| formula | space group | case | theory | result | observed |
|---|---|---|---|---|---|
| orthorhombic MnGeO$_{4}$ | Cmmm, orthorhombic | constrained to the MnSnO$_{4}$ lattice | r2SCAN | maximum spin magnetic moment on a single atom 2.907 Bohr magnetons | - |
| monoclinic VTiHf$_{2}$O$_{8}$ | Cm, monoclinic | (100) biaxial strain, ε = +2% | PBE0 | maximum spin magnetic moment on a single atom 0.747 Bohr magnetons | - |
| K2MnF4 | I4/mmm | +1% biaxial strain in the (001) plane | PBEsol | maximum spin magnetic moment on a single atom 4.061 Bohr magnetons; strain energy 0.751 meV per atom; mean biaxial stress (tension positive) 0.750 GPa | unstrained K2MnF4 (K2NiF4 type, I4/mmm): ordered moment = 4.54 μB (single crystal, for Mn, 4.2 K, neutron scattering) |
| CuF2 | Pbca | -0.5% uniaxial strain along [100] | r2SCAN+D3(BJ) | maximum spin magnetic moment on a single atom 0.742 Bohr magnetons; strain energy 0.073 meV per atom; uniaxial tensile stress (negative in compression) -0.415 GPa | CuF2 (P21/c): ordered moment = 0.75 μB (for Cu, at 1.9 K, by neutron diffraction, on a powder) |